Simulation summary

With DFT-HSE06, we obtain for RbMgAs (space group P4/nmm) a volume of 29 Å³ per atom.
Calculations on Ni2Te (space group P63/mmc) with DFT-PBEsol yield a volume of 15 Å³ per atom.
With DFT-r2SCAN, we obtain for ordered Ta0.625Nb0.375 (space group P4/mmm, No. 123) a volume of 18 Å³ per atom.
With DFT-HSE06, we obtain for IrCo8 (space group I4/mmm) (remark: doubtful: the cell isn't fully relaxed) a volume of 12 Å³ per atom.
With PET-MAD-S 1.6+D3(BJ) (machine-learned potential), we obtain for Rn (space group Im-3m, No. 229) (at a pressure of 6 GPa) a volume of 43 Å³ per atom.
With r2SCAN+D3(BJ), we obtain for C5H3I2N (space group Fmm2, No. 42) (at a pressure of 2 GPa) a volume of 14 Å³ per atom. In the lab, C5H3I2N (Fmm2) at ambient pressure shows a volume of 16.30 Å³/atom (148 K, diffraction).
Calculations on fcc Ar (space group Fm-3m, No. 225) with HSE06+D3 (remark: doubtful: two programs disagree under rVV10) yield a volume of 43 Å³ per atom.
With EAM (force field), we obtain for MoCoPd2 (space group P4/mmm) a volume of 15 Å³ per atom.